First-principles data

According to HSE06, Y5NiSe4 [I4/m] (under biaxial strain of +0.8% in the (001) plane) has a volume of 24 Å³ per atom.

At the HSE06+D3 level, GeBr4 [C2/c] (P = 8 GPa) shows a volume of 25 Å³ per atom. As measured, GeBr4 (P21/c) at ambient pressure has a volume of 34.68 Å³/atom (93 K, diffraction).

At the PET-OMat-S (machine-learned potential) level, Ag3NbS2Se2 [Cmm2] shows a volume of 29 Å³ per atom.

According to PET-OMat-S (machine-learned potential), Al4NAsSb2 [P3m1] has a volume of 23 Å³ per atom.

According to GGA-PBEsol, LaSb2O4Cl [P4/mmm] has a volume of 16 Å³ per atom.

At the PET-MAD-S 1.6 (machine-learned potential) level, CsTaAs2O8 [C2/m] (under biaxial strain of -1% in the (010) plane) shows a volume of 18 Å³ per atom.

At the GGA-PBEsol level, Ti3Ag2 [I4/mmm] shows a volume of 16 Å³ per atom.

At the MEAM (force field) level, CoPd5 [Cmmm] (at 2.5 GPa) shows a volume of 14 Å³ per atom.

According to r²SCAN, K4Au2PBi [Amm2] (uniaxial strain ε = +1% along [100]) has a volume of 32 Å³ per atom.

At the GGA-PBEsol level, TiGaBr6 [R-3] shows a volume of 26 Å³ per atom.

According to HSE06, KTaO3 [Pm-3m] (+2% biaxial strain in the (110) plane) has a volume of 13 Å³ per atom. When unstrained KTaO3 (Pm-3m) is measured, the volume is 12.69 Å³/atom (298 K, diffraction).

According to TM, WTi2Se6 [P-31m] has a volume of 21 Å³ per atom.